Computed values

HSE06 run on Cu2C3S3 (P-1), Al substituting for C (site 1 of 3), 1 in 12 (remark: doubtful: it includes the strain energy of another functional's geometry) finished: substitution energy = 0.67 eV
PET-OMat-S (machine-learned potential) run on ordered AlP0.25As0.25Sb0.5 (Amm2) finished: ΘD (elastic) = 340.2 K
TM run on Ba2IrPtGe (P4/nmm), neutral Ir vacancy, 30-atom cell, from the pure elements (remark: doubtful: it includes the strain energy of another functional's geometry) finished: defect formation energy = 1.40 eV
r2SCAN+rVV10 run on BeGeN2(010) (Pna21), 8.9 Å film finished: ionization potential = 6.23 eV
HSE06 run on MnSbTe (P3m1), atomically thin sheet, 1 layer finished: total magnetic moment per atom = 1.06 μ_B/atom
HSE06@PBE run on ordered Sn0.5Si0.5O2(010) (Cmmm), 12.9 Å film finished: calculated Eg = 3.41 eV
PBEsol run on HfS (hafnium monosulfide) (I41md), (110) facet, 11.9 Å film finished: surface energy per unit area = 1.85 J m-2
PBEsol run on MgCd4Zn3S8 (P3m1), Sb substituting for S (site 5 of 8), 1 in 24 (remark: doubtful: the moment doesn't fit the electron count, so bands are partly filled on this k-mesh) finished: total spin magnetic moment of the cell = 0.750 μB, maximum local spin moment = 0.168 μB
BEEF-vdW run on LuSn2(001) (Cmcm), 8.5 Å film finished: N(E) within ~0.2 eV of EF = 0.562 states/eV per atom
HSE06 run on Hf5Zn(110) (P4/mmm), 4.4 Å film finished: calculated Eg = 0.00 eV
HSE06 run on HfZr2NbN4 (R-3m), (11-20) surface, 8.0 Å film (remark: doubtful: it includes the strain energy of another functional's geometry) finished: surface energy per unit area = 2.76 J m-2
HSE06 run on CaSn2O4 (Imma), Sb substituting for Sn (6-fold site), 1 in 8 finished: calculated maximum gap around the Fermi energy = 1.791 eV, calculated ε(lowest unoccupied) − ε(highest occupied) = 0.000 eV
PET-MAD-S 1.6 (machine-learned potential) run on ScGa (Cmcm) finished: cell volume per atom = 20.0 Å3/atom [observed: volume = 19.98 Å³/atom (diffraction)]
vdW-DF2 run on SiP (silicon phosphide) (R-3m) finished: cell volume per atom = 22.5 Å3/atom [observed: SiP (Cmc21): volume = 20.64 Å³/atom (293 K, diffraction)]
r²SCAN run on Cd4Hg2Se3Te3 (Pm), neutral vacant Cd site (next to 1 Se and 3 Te), 24-atom cell, from the pure elements finished: defect formation energy = 2.60 eV
r2SCAN+rVV10 run on MnGeSe4 (P2/m) finished: avg. interlayer spacing = 5.999 Å
PBEsol run on Pd3Mg (Fmmm) finished: ΘD (elastic) = 317.2 K
PBEsol run on Rb3IrO4 (I4/mmm), Ir-site Pt, 1 in 4 finished: N(E) within ~0.4 eV of EF = 0.405 states/eV per atom, degree of spin polarisation around EF = 82.98 %, maximum local spin moment = 0.892 μB
HSE06 run on Ti2ZrMoTe8, neutral vacant Ti site in a sheet, 24-atom cell (remark: not the ground state) finished: maximum local spin moment = 1.820 μB
PBEsol run on Ir2Pd3(10-11) (R-3m), 7.1 Å film finished: E_vac − EF = 5.20 eV
SOGGA run on Ba5Ta4O15 (P-3m1), Ta-site Sc (3-fold site), 1 in 4 finished: calculated maximum gap around the Fermi energy = 2.465 eV, calculated ε(lowest unoccupied) − ε(highest occupied) = 0.000 eV [observed: undoped Ba5Ta4O15 (layered perovskite type, P-3m1): band gap = 3.9 eV (powder)]
PBEsol0 run on stannite Cu2HgSiTe4 finished: calculated maximum gap around the Fermi energy = 1.660 eV, calculated ε(lowest unoccupied) − ε(highest occupied) = 1.660 eV
r2SCAN+D3(BJ)-ATM run on Ag3CuIn (Pnma) finished: calculated Eg = 0.00 eV
HSE12 run on Ta3Mo2 (I4/mmm), Mo-site Mn, 1 in 10 finished: N(E) within ~0.4 eV of EF = 0.669 states/eV per atom
optPBE-vdW run on CaMnSi2O6 (C2/c) (remark: not the ground state) finished: maximum local spin moment = 4.487 μB
r²SCAN run on AuCoS2 (R-3m), (10-10) surface, 4.8 Å film finished: maximum local spin moment = 1.714 μB
r²SCAN run on Sc3ZnO (Pm-3m) finished: νH = 0.194, longitudinal sound velocity vl (polycrystalline) = 7.092 km/s, aggregate shear-wave velocity VS = 4.369 km/s, ΘD (elastic) = 564.6 K
PET-OMat-S+D3(BJ) (machine-learned potential) run on Hf3Ti2Se10 (P-3m1), N substituting for Se (site 3 of 5), 1 in 30 finished: substitution energy = 0.37 eV
r²SCAN run on NaAgCdSe2(11-20) (P3m1), 8.7 Å film finished: ionization potential = 5.20 eV
HSEsol run on RbHgBiBr6(11-20) (P312), 3.7 Å film finished: calculated Eg = 3.70 eV
HSE06 run on CaRhGe3 (I4mm), Ca-site Mg, 1 in 5 finished: N(E) within ~0.4 eV of EF = 0.317 states/eV per atom
r²SCAN run on AgBi2O3F (P21/m) finished: formation energy = -1.29 eV atom⁻¹